DFT results

When Ta2Nb2C2TeS in Pmn21 (2 + 2 superlattice) is calculated with PET-OMAD-S (machine-learned potential), the ΔE_f is -0.33 eV/atom.
When LiCuSb in P63mc is calculated with PBEsol+D3(BJ) (remark: doubtful: it includes the strain energy of another functional's geometry), the ΔE_f is -0.29 eV/atom.
When VWSi₂C₄ in P3m1 (2:2 superlattice) is calculated with GGA-PBE, the ΔE_f is 0.18 eV/atom.
When TiGaAl₂Sb₂As₂ in P-4m2 (2:2 superlattice) is calculated with r²SCAN (remark: doubtful: it includes the strain energy of another functional's geometry), the ΔE_f is -0.33 eV/atom.
We ran LDA on Hf₂Co₄SiGe in P4/mmm (1:1 superlattice) and found that its ΔE_f is -0.44 eV/atom.
When MgSiS3 in Cc is calculated with GGA-PBEsol, the ΔE_f is -0.91 eV/atom.
We ran r²SCAN+D3(BJ) on a free-standing 2D crystal of BiSbSTe₂ and found that its ΔE_f is -0.14 eV/atom.
We ran GGA-PBE on Y₂TaNbO₈ in P1 (2:2 superlattice) and found that its ΔE_f is -3.14 eV/atom.
When ordered ZrS₁.₅Te₀.₅ in C2 is calculated with r²SCAN, the ΔE_f is -1.28 eV/atom.
We ran LDA on KTlPb2I6 in Amm2 (1 + 1 superlattice) (remark: doubtful: it includes the strain energy of another functional's geometry) and found that its ΔE_f is -1.06 eV/atom.
We ran GGA-PBE on ThCr2Si2-type SrCo₂P₂ and found that its ΔE_f is -0.85 eV/atom.
When Mg₂LiAu in P-3m1 (3:3 superlattice) is calculated with SevenNet-l3i5 (machine-learned potential), the ΔE_f is -0.38 eV/atom.
Experimentally, HfH2 (I4/mmm) has a formation enthalpy of -142 kJ/mol (H2 reaction calorimetry at 334 K). We ran GGA-PBE on epsilon-HfH2 in I4/mmm (remark: doubtful: it includes the strain energy of another functional's geometry) and found that its ΔE_f is -0.46 eV/atom.
When Ca₃Pb in Pm-3m is calculated with AM05 (remark: doubtful: it includes the strain energy of another functional's geometry), the ΔE_f is -0.37 eV/atom.
When Cs4PdPtC4 in P-3m1 (2 + 2 superlattice) is calculated with rSCAN (remark: doubtful: it includes the strain energy of another functional's geometry), the ΔE_f is -0.12 eV/atom.
We ran PET-OMat-S (machine-learned potential) on CaLaPbSn₅ in Pmm2 (3:3 superlattice) and found that its ΔE_f is -0.46 eV/atom.
When PdCo₄ in C2/m is calculated with MACE-MPA-0 (machine-learned potential), the ΔE_f is 0.06 eV/atom.
Measurements on W2N (Fm-3m) find a formation enthalpy of -17 kcal/mol (298 K). When W2N in R-3m is calculated with PET-OMat-S (machine-learned potential), the ΔE_f is -0.17 eV/atom.
When ordered Ge₀.₅Si₀.₅O₂ in Pmn2₁ is calculated with GGA-PBE (remark: doubtful: it includes the strain energy of another functional's geometry), the ΔE_f is -2.03 eV/atom.
When AlGaNP in Pm (3 + 3 superlattice) is calculated with GGA-PBE, the ΔE_f is -0.43 eV/atom.
When Al₃PAsSb in Cm is calculated with PET-MAD-S 1.6 (machine-learned potential), the ΔE_f is -0.50 eV/atom.
When ordered Sn₀.₅Ge₀.₅S in Cmc2₁ is calculated with r²SCAN (remark: doubtful: it includes the strain energy of another functional's geometry), the ΔE_f is -0.32 eV/atom.
When W₂HfTiO₈ in Pmmm (1:1 superlattice) is calculated with GGA-PBEsol (remark: doubtful: it includes the strain energy of another functional's geometry), the ΔE_f is -2.53 eV/atom.
We ran LDA on Ti4Si2PbGe in Pmmm (1 + 1 superlattice) (remark: doubtful: the cell's symmetry or starting geometry may have kept it from a lower structure) and found that its ΔE_f is -0.34 eV/atom.
We ran PET-OMAD-S (machine-learned potential) on PdPtGeSi in Pm (2:2 superlattice) and found that its ΔE_f is -0.59 eV/atom.
When ordered MgTe₀.₅Se₀.₅ in P4/nmm (2:2 superlattice) is calculated with GGA-PBEsol, the ΔE_f is -1.06 eV/atom.
When BaSrZrTiO₆ in Pm (1:1 superlattice) is calculated with r²SCAN, the ΔE_f is -3.49 eV/atom.
We ran MACE-MPA-0 (machine-learned potential) on BaSrCd₄As₄ in P-3m1 (2:2 superlattice) and found that its ΔE_f is -0.64 eV/atom.
When Cu₂ScAlO₄ in P-6m2 (2:2 superlattice) is calculated with GGA-PBEsol, the ΔE_f is -2.21 eV/atom.
We ran PET-MAD-S 1.6+D3(BJ) (machine-learned potential) on SbAsSSeI₂ in P2₁ (2:2 superlattice) and found that its ΔE_f is -0.42 eV/atom.
We ran PW91 on NiCuAl in P3m1 and found that its ΔE_f is -0.15 eV/atom.
When CoPt₂Ni in Pmmm is calculated with r²SCAN (remark: doubtful: it includes the strain energy of another functional's geometry), the ΔE_f is -0.14 eV/atom.